Computed values

compound & symmetry & system & functional & remark & highest phonon wavenumber at q = 0 (without LO–TO splitting) [cm⁻¹] & experimental value \\
\hline
tetragonal ordered HgTe$_{0.5}$S$_{0.5}$ & P$\bar{4}$m2 & - & PBEsol & without LO-TO splitting & 214 & - \\
trigonal copper indium aluminum sulfide (Cu$_2$InAlS$_4$) & P$\bar{3}$m1 & - & SevenNet-l3i5 (machine-learned potential) & without LO-TO splitting & 428 & - \\
diamond-cubic germanium & Fd$\bar{3}$m & - & PBE & without LO-TO splitting & 276 & highest zone-centre phonon 300.7 cm⁻¹ (diamond, single crystal, 298 K, Raman scattering) \\
cubic mercurous oxide & Pn$\bar{3}$m & - & LDA & without LO-TO splitting & 359 & - \\
B2 AlPd & Pm$\bar{3}$m & uniaxial [110] strain of -1.6% & MEAM (force field) & without LO-TO splitting & 266 & - \\
tetragonal Ti-W-Pt-Cu compound TiWPtCu & P4mm & - & PET-OMat-S (machine-learned potential) & without LO-TO splitting & 253 & - \\
tetragonal Sr-Al compound SrAl$_4$ & I4/mmm & +0.8% biaxial strain parallel to (100) & PET-MAD-S 1.6 (machine-learned potential) & without LO-TO splitting & 348 & - \\
orthorhombic GaB$_7$N$_4$P$_4$ & Pmm2 & - & GFN1-xTB (tight binding) & without LO-TO splitting & 1204 & - \\
tetragonal ordered Hf$_{0.5}$Zr$_{0.5}$N & P4/mmm & pressure: 9 GPa & SevenNet-0 (machine-learned potential) & without LO-TO splitting & 395 & - \\
orthorhombic ordered Sn$_{0.5}$Si$_{0.5}$O$_2$ & Cmmm & -1% biaxial strain parallel to (001) & r2SCAN & without LO-TO splitting & 879 & - \\
monoclinic niobium tungsten molybdenum silicide (NbW$_2$MoSi$_8$) & P2/m & - & PET-MAD-S 1.6 (machine-learned potential) & without LO-TO splitting & 428 & - \\
Al2SeS & R3m & - & MACE-MPA-0+D3(BJ) (machine-learned potential) & without LO-TO splitting & 426 & - \\
orthorhombic Sr$_2$SbNbO$_6$ & Amm2 & - & MACE-MPA-0 (machine-learned potential) & without LO-TO splitting & 761 & - \\
B11 TiAg & P4/nmm & - & PBEsol & without LO-TO splitting & 289 & - \\
rock-salt CaS & Fm-3m & +1% uniaxial strain along [001] & PBE & without LO-TO splitting & 219 & unstrained CaS (Fm-3m): highest zone-centre phonon 229 cm⁻¹ (single crystal, infrared reflection) \\
cubic Li-Cr-Ru compound LiCrRu$_2$ & Fm$\bar{3}$m & - & PBE & without LO-TO splitting & 501 & - \\